Compound	Symmetry	System	Theory	Result	lab value
cubic AlN	F-43m	-	the RPA on the volume (on r2SCAN's orbitals)	volume in the random-phase approximation 10.59 A^3/atom	AlN (P63mc): volume = 10.43 Å³/atom (diffraction)
LaB3O6	C2/c	-	HSE06	calculated minimum vertical gap between the valence and conduction bands 7.40 eV; calculated band gap with SOC 7.40 eV	-
Ca2CuIn3	Cm	(001) surface	r²SCAN	surface formation energy 0.66 J m⁻²	-
tantalum iron germanide (TaFeGe)	Pnma	(210) surface plane	r²SCAN	vacuum work function 4.59 eV	-
thallium hafnium sulfide (Tl2HfS3)	P21/m	-	r²SCAN	density 7.29 g/cm³; ΔE vs. competing phases -12 meV/atom; cohesive energy 4.41 eV/atom	-
(001) Ruddlesden–Popper Sr4V3O10 surface	-	-	r²SCAN	surface formation energy 0.71 J m⁻²	-
Cs2Rb5O2Br3	I4/mmm	-	r²SCAN	bulk elastic modulus 15 GPa	-
barium zinc arsenide (Ba2ZnAs2)	Ibam	-	HSE06	calculated bandgap 1.21 eV	-
BaMgPF	P4/nmm	-	r²SCAN	density 3.96 g/cm³; ΔE vs. competing phases -30 meV/atom; cohesive energy 4.31 eV/atom	-
titanium telluride (Ti5Te4)	I4/m	-	vdW-DF-cx	density 6.64 g/cm³; ΔE vs. competing phases -71 meV/atom; N(EF) 0.72 per eV per atom	-
A-site-ordered perovskite LaCu3Fe4O12	-	-	r²SCAN	net magnetization 0.70 μB per atom	-
Ag2CuPO4	P1	-	r²SCAN	average volume per atom 12.7 A^3/atom	-
copper manganese iodide (Cu2MnI4)	I-42m	-	r²SCAN	maximum local magnetic moment 4.41 Bohr magnetons; magnetization 0.00 T; energetic preference for ferromagnetism over the lowest-lying alternative ordering -3 meV per magnetic atom	-
Ti4SiN2	Cmcm	-	r²SCAN	formation energy -1.43 eV/atom	-
silver cadmium bromide (Ag2CdBr4)	Cmmm	-	r2SCAN+rVV10	shear modulus 11 GPa; Young modulus 31 GPa	-
MgMnTe2	P-4m2	-	HSE06	maximum local magnetic moment 4.52 Bohr magnetons; magnetization 0.00 T; energetic preference for ferromagnetism over the lowest-lying alternative ordering -30 meV per magnetic atom	-
cubic RbCaF3	-	-	r²SCAN	bulk elastic modulus 55 GPa	bulk modulus = 50 GPa (295 K, high-pressure neutron powder diffraction)
rubidium magnesium arsenide (RbMg4As3)	P4/mmm	-	r²SCAN	average volume per atom 26.1 A^3/atom	-
YZr4O9	P1	-	r²SCAN	bulk elastic modulus 191 GPa	-
Ni-Cu-Ga compound Ni15Cu4Ga	P4/mmm	-	r²SCAN	formation energy -0.01 eV/atom	-
ScAsO3	R3c	-	HSE06	calculated bandgap 2.20 eV	-
bismuth manganese iron oxide (Bi4MnFe3O12)	P1	-	HSE06	average volume per atom 13.6 A^3/atom	-
Cd5TeSe4	I-4	-	r2SCAN+rVV10	average volume per atom 29.5 A^3/atom	-
lanthanum nickel silicide (LaNi4Si)	Cmmm	(130) surface plane, no spin	r²SCAN	surface formation energy 1.74 J m⁻²	-